First-principles data

[DFT-PBEsol] zinc-blende silicon carbide, substitutional N impurity at the C site (NC), 1 in every 27 substituted: length of lattice vector a = 4.351 Å, ⟨dNN⟩ (dopant site, 4-fold coordination) = 1.912 Å, volumetric strain based on volume per atom = -0.527 %
[DFT-PBE] lithium fluoride, neutral Li vacancy defect (VLi), 32-atom host supercell: total spin magnetic moment of the cell = 1 μB, highest spin magnetic moment among all atomic sites = 0.080 μB
[BLYP+D3] α-Ga2O3 (R-3c): calculated largest energy gap near the Fermi level = 2.961 eV, calculated energy gap between occupied and unoccupied states = 2.961 eV; vs measured: band gap 5.1 eV (α, corundum)
[optB86b-vdW] rhombohedral ordered CdS0.5Se0.5 (R-3m) (remark: doubtful): near-Fermi-level density of states (DOS, window half-width ≈ 0.2 eV) = 0.128 states/eV per atom
[DFT-PBEsol] monoclinic In2Ga2AlP5 (Cm): length of lattice vector a = 6.881 Å, lattice constant b = 3.974 Å, c-axis lattice parameter = 16.41 Å
[PBE0] 2H-tin disulfide, substitutional P impurity at the S site (PS), doped with 5.56% phosphorus and biaxially strained by -1.6% in the (0001) plane (remark: doubtful): calculated largest energy gap near the Fermi level = 1.245 eV; vs measured: undoped SnS2 (P-3m1): band gap 2.34 eV (indirect absorption edge at 5-300 K)
[DFT-HSE06] orthorhombic TiP2S6 (Fdd2), neutral P-on-S antisite (PS) (site 2 of 3), 36-atom host supercell: calculated energy gap between occupied and unoccupied states = 1.561 eV, total spin magnetic moment of the cell = 1 μB, highest spin magnetic moment among all atomic sites = 0.330 μB
[DFT-PBEsol] monoclinic In2GaB3Al2P8 (Pm): hole effective mass mh* harmonically averaged over directions = 0.261 m_e, G_Hill = 56.46 GPa, aggregate Young's modulus Y (VRH) = 142.0 GPa, highest Gamma-point phonon wavenumber of the calculated cell = 659.4 cm-1, enthalpy of mixing ΔH_mix from the Amm2 end members InGa2AlP4 and InB2AlP4 = 25.83 meV atom⁻¹, Poisson's ratio νH in the Hill approximation = 0.258
[HSE06@PBE] corundum-type indium oxide, (0001)-oriented surface, 7.3 Å thick: electron affinity = 4.9 eV; vs measured: In2O3 (Ia-3): electron affinity 4.45 eV
[PET-OMAD-S (machine-learned potential)] rhombohedral Li2MgAg4Zn (R-3m), (10-10)-oriented surface, 6.6 Å thick: surface energy per unit area = 1.0 J m⁻²
[DFT (LDA)] 1T-SnSSe, two-dimensional structure, 1L nanosheet (remark: doubtful): IP = 6.1 eV
[DFT-PBE] rutile-type iridium oxide, (001)-oriented surface, 4.7 Å thick (remark: doubtful: it includes the strain energy of another functional's geometry): surface energy per unit area = 2.6 J m⁻²
[MACE-MPA-0 (machine-learned potential)] orthorhombic Sn2SiGeO8 (Cmmm): atomic volume = 11 A^3/atom
[DFT-PBE] tetragonal RhAuPb4 (I422): atomic volume = 25 A^3/atom
[DFT-PBE] monoclinic Sn4S5Te2Se (Cm): near-Fermi-level density of states (DOS, window half-width ≈ 0.4 eV) = 0.188 states/eV per atom, G_Hill = 16.81 GPa, aggregate Young's modulus Y (VRH) = 42.81 GPa, highest Gamma-point phonon wavenumber of the calculated cell = 290.0 cm-1, enthalpy of mixing ΔH_mix from the R3m end members Sn4S5Se3 and Sn4S5Te3 = 0.854 meV atom⁻¹, Poisson's ratio νH in the Hill approximation = 0.273
[DFT (LDA)] monoclinic SnGe5 (C2/m) (remark: doubtful: it includes the strain energy of another functional's geometry): heat of formation = 0.0 eV/atom
[DFT-PBE] YAlO3 (Imma): CBM effective mass = 0.81 m_e
[DFT-PBE] lead, (0001)-oriented film, slab thickness of about 15 Å: work function = 3.8 eV
[DFT-PBEsol] rhombohedral PdAu (R-3m), +1% biaxial epitaxial strain on (0001), i.e. {111} referred to the cubic parent cell (remark: doubtful): near-Fermi-level density of states (DOS, window half-width ≈ 0.4 eV) = 0.683 states/eV per atom
[DFT-PBE] trigonal AlBNP (P3m1), (11-20)-oriented surface, 11.1 Å thick: IP = 5.0 eV
[DFT-PBEsol] hexagonal YH3O3 (P63), substitutional Sc impurity at the Y site (ScY), 1 in every 4 substituted: calculated largest energy gap near the Fermi level = 3.941 eV, calculated energy gap between occupied and unoccupied states = 3.941 eV
[DFT-r2SCAN] tetragonal IrCoSi4 (P4/mmm), (101)-oriented surface, 6.4 Å thick: surface energy per unit area = 1.3 J m⁻²
[PBE+D3(BJ)] trigonal HfZrSnSe6 (P312), two-dimensional structure, 3 layers thick: avg. NN distance rNN = 2.685 Å, thickness excluding van der Waals radii = 15.46 Å, mean layer spacing = 6.127 Å
[HSE06@PBE] wurtzite aluminum antimonide, (11-20)-oriented surface, 6.6 Å thick: calculated band gap Eg = 1.1 eV; vs measured: bulk AlSb (zincblende, F-43m): band gap 1.62 eV
[DFT-PBEsol] FeNiCr2O8, two-dimensional structure: work function = 7.1 eV
[DFT-PBEsol] monoclinic InGaAl2O6 (Pm): atomic volume = 11 A^3/atom
[PBE+D3(BJ)] rock-salt barium sulfide (Fm-3m): atomic volume = 32 A^3/atom; vs measured: volume 32.58 Å³/atom (diffraction)
[DFT (LDA)] trigonal NbSiC2 (P3m1): length of lattice vector a = 3.180 Å, c-axis lattice parameter = 10.90 Å
[PBE0@PBE] scheelite-type NaO4I (I41/a), (001) surface, 8.8 Å film: calculated band gap Eg = 5.2 eV
[PBE+D3] hexagonal InAlO3 (P63/mmc), (10-10)-oriented surface, 5.6 Å thick: calculated minimum direct energy gap = 1.565 eV
[MACE-MPA-0 (machine-learned potential)] wurtzite magnesium telluride: atomic volume = 34 A^3/atom; vs measured: volume 33.00 Å³/atom (diffraction)
[DFT-PBEsol] monoclinic Au3In2Sb (C2/m), (010)-oriented surface, 5.2 Å thick: avg. NN distance rNN = 2.827 Å, slab thickness d between the centres of the outermost atoms = 3.092 Å, minimum interatomic distance = 2.815 Å